[PBEsol] Li4Cu2AgAl (R-3m, rhombohedral): average volume per atom = 13.7 Å³ per atom
[PBEsol] InSn (C2/m): average volume per atom = 25.8 Å³ per atom
[PBEsol] InGa2P3 (Imm2, orthorhombic): average volume per atom = 21.7 Å³ per atom
[PBEsol] SnSi2 (Cm, monoclinic): average volume per atom = 24.4 Å³ per atom
[PBE+D3(BJ)] AlGaB2N2As2 (Pmm2, orthorhombic): average volume per atom = 15.3 Å³ per atom
[vdW-DF] CsRbZrF6 (P-3m1, trigonal): average volume per atom = 20.1 Å³ per atom
[PBE] C40 TaSi2: average volume per atom = 14.7 Å³ per atom; vs measured: volume 14.47 Å³/atom (diffraction)
[r2SCAN+rVV10] WC-type NbN (P-6m2, hexagonal): average volume per atom = 10.8 Å³ per atom; vs measured: volume 10.44 Å³/atom (diffraction)
[SevenNet-l3i5+D3(BJ) (machine-learned potential)] 1T-HfSe2: average volume per atom = 24.5 Å³ per atom
[PET-OMAD-S (machine-learned potential)] Rb2AgBiBr6 (P4/mmm, tetragonal): average volume per atom = 35.9 Å³ per atom
[PBE+D3(BJ)] Zn2TeS (P-4m2, tetragonal): average volume per atom = 23.5 Å³ per atom
[PBE] GeSiO4 (Cmmm, orthorhombic): average volume per atom = 8.9 Å³ per atom